Simulation summary

Q: What does DFT (r2SCAN) give for MnAg4Au4 (I4/mmm)?
A: The magnetization M is 0.00 μB per atom.

Q: What does DFT (r2SCAN) give for SrPt3Ge (P4/nmm)?
A: The first-neighbor distance r(Pt–Ge) is 2.35 Å and the first-neighbor distance r(Sr–Pt) is 3.09 Å.

Q: What does DFT (r2SCAN) give for La6Ir3Ga (P21/m)?
A: The occupation n_4s per Ga atom is 1.3, the normalized first moment of the occupied Ga 4s projected density of states about E_F is -5.75 eV, the occupation n_4p per Ga atom is 2.2 and the normalized first moment of the occupied Ga 4p projected density of states about E_F is -0.97 eV.

Q: What does hybrid DFT (HSE06) give for FeSi4P4 (P1)?
A: The computed smallest direct gap is 2.10 eV and the computed electronic band gap E_g with SOC included is 1.85 eV.
In experiments on it, the smallest direct gap is 1.29 eV (powder, diffuse reflectance) and the band gap is 1.18 eV (powder, diffuse reflectance).